VBi2AgO6 (P21) by r²SCAN → magnetic moment 0.00 μB/atom
PbLi4 (R-3m) by r²SCAN → magnetic moment 0.00 μB/atom
kesterite SnMnCu2Se4 by r²SCAN+rVV10 → magnetic moment 0.00 μB/atom
Cu2Li4S3 (Fmmm) by HSE06 → calculated band gap 2.57 eV
Ruddlesden–Popper FeSr2O3F by PBE → magnetic moment 0.00 μB/atom
Pb7S2Br10 (Pm) by HSE06 → calculated band gap 2.67 eV [experimental value: Pb7S2Br10 (P63/m): optical gap = 2.0 eV (single crystal, 298 K, approximate value, reflectance)]
TlF (Cmcm) by PBE → volume 26.2 Å³/atom [experimental value: TlF (Pma2): volume = 20.52 Å³/atom (diffraction)]
GaMn6TmGe5 (Cm) by r²SCAN (remark: 4f levels left out) → calculated band gap 0.00 eV
AgRbCs2F4 (I4/mmm) by r²SCAN → volume 23.1 Å³/atom
rock-salt NaCl (Fm-3m) by r²SCAN → calculated band gap 5.97 eV [experimental value: band gap = 8.5 eV (rock-salt, approximate)]
K2MgF4 (I4/mmm) by PBEsol, quasi-harmonic to first order → mean linear thermal expansion at 300 K by PBEsol 27.1 10⁻⁶/K, mean Grüneisen parameter at 300 K by PBEsol 1.52, thermal pressure coefficient at 300 K by PBEsol 3.76 MPa/K
AgKF2 (I41/amd) by HSE06 → calculated band gap 3.43 eV
BaCoSi2O6 (C2/c) by r²SCAN+U → formation energy -2.84 eV/atom
HfBaF6 (R-3) by PBE0 → calculated band gap 10.27 eV
Cr2Fe3CuS8 (Imm2) by r²SCAN → largest atomic moment 3.57 μB, magnetisation 0.49 T, size of the spin polarisation at Fermi level 19 %, lead of parallel spins over the best other order -119 meV per magnetic atom
BaSiO3 (R-3m) by the RPA on formation and cohesion (on PBEsol's orbitals) → cohesive energy by the RPA 5.66 eV per atom, formation energy by the RPA -3.00 eV per atom [experimental value: BaSiO3 (P212121): formation enthalpy = -1597 kJ/mol (298 K)]
Ni2SiO4 (Fd-3m) by r²SCAN+U → magnetic moment 0.00 μB/atom
RuOClF2 (P42/mnm) by r²SCAN+rVV10 → density 3.84 g/cm³, cohesive energy 3.87 eV/atom
Ba4CrO5 (Cmcm) by r²SCAN+U+rVV10 → calculated band gap 1.57 eV
IrKTe2S6 (P-3) by r²SCAN → magnetic moment 0.00 μB/atom
SrLi2GeS4 (I-42m) by r²SCAN → density 2.98 g/cm³, energy above competing phases -40 meV/atom, cohesive energy 4.02 eV/atom [experimental value: density = 3.027 g/cm³ (tetragonal, calculated from X-ray cell)]
NbCs2SBr5 (I4mm) by r²SCAN → formation energy -1.55 eV/atom
AlLiC (Pnma) by r²SCAN → density 2.54 g/cm³, energy above competing phases -67 meV/atom, cohesive energy 4.49 eV/atom
CuMgP (F-43m) by r²SCAN → density 4.05 g/cm³, energy above competing phases 57 meV/atom, cohesive energy 3.45 eV/atom
Zr3Ti3RuZn2 (P-62m) by r²SCAN → density 6.55 g/cm³, cohesive energy 4.72 eV/atom, states at Fermi level 1.08 per eV per atom
AlPt2DySi (P4/nmm) by PBE (remark: 4f levels left out) → calculated band gap 0.00 eV
LaI2Br (P-1) by r²SCAN+rVV10 → formation energy -1.92 eV/atom
ReCoO4I (R3m) by r²SCAN → volume 23.3 Å³/atom
Ta4USi3 (I4/mcm) by PBE → density 13.00 g/cm³, energy above competing phases 133 meV/atom, cohesive energy 6.98 eV/atom, states at Fermi level 0.82 per eV per atom
alpha-P4S5 by r²SCAN+D4 → formation energy -0.19 eV/atom [experimental value: formation enthalpy = -72.8 kcal/mol (298 K)]
RbScInSe3 (C2/m) by HSE06 → calculated band gap 2.29 eV
Fe2N2H6S3 (R32) by r²SCAN → largest atomic moment 3.34 μB, magnetisation 0.00 T, lead of parallel spins over the best other order -542 meV per magnetic atom